DFT results

formula & symmetry & system & method & remark & highest-frequency Γ mode without LO–TO splitting [cm^-1] & expt. \\
\hline
SrSi2-type BaSi2 & - & - & PBE & without LO-TO splitting & 343 & BaSi2 (orthorhombic, Pnma): highest zone-centre phonon 486 cm⁻¹ (film, Raman microscopy) \\
tetragonal Li2CdSiSe4 & #82 & - & PET-MAD-S 1.6 (machine-learned potential) & without LO-TO splitting & 404 & - \\
SrPbRu2O6 & P4/mmm & - & SevenNet-0 (machine-learned potential) & without LO-TO splitting & 486 & - \\
AlCu & P-6m2 & - & PBE & without LO-TO splitting & 302 & - \\
rock-salt LaTe & #225 & - & PBEsol & without LO-TO splitting & 156 & - \\
cubic Li6CdCl8 & #225 & - & PBE & without LO-TO splitting & 371 & - \\
rhombohedral CoPt2Fe & #166 & - & PET-OMat-S (machine-learned potential) & without LO-TO splitting & 244 & - \\
rhombohedral TiYAl2O6 & #155 & - & SevenNet-l3i5 (machine-learned potential) & without LO-TO splitting & 740 & - \\
WNb2CN2 & C2 & - & PET-MAD-S 1.6 (machine-learned potential) & without LO-TO splitting & 602 & - \\
BC8 Si & - & at a pressure of 3 GPa & PET-MAD-S 1.6 (machine-learned potential) & without LO-TO splitting & 478 & Si (Fd-3m) at ambient pressure: highest zone-centre phonon 520 cm⁻¹ (Raman scattering) \\
rhombohedral ScTaPd2Ge2 & #160 & - & PET-OMat-S (machine-learned potential) & without LO-TO splitting & 239 & - \\
monoclinic GeSi5 & #10 & - & PBEsol & without LO-TO splitting & 502 & - \\
tetragonal Ba2RuPbO6 & #123 & - & SevenNet-l3i5 (machine-learned potential) & without LO-TO splitting & 607 & - \\
CuPt-ordered Ga2PAs & #160 & keeping the Al2PAs lattice & LDA & without LO-TO splitting & 357 & - \\
tetragonal Pb3SnNb2O9 & #123 & - & MACE-MPA-0 (machine-learned potential) & without LO-TO splitting & 601 & - \\
monoclinic Ge3Si & #12 & +1.6% biaxial strain in (100), no Poisson relaxation & PBEsol & without LO-TO splitting & 430 & - \\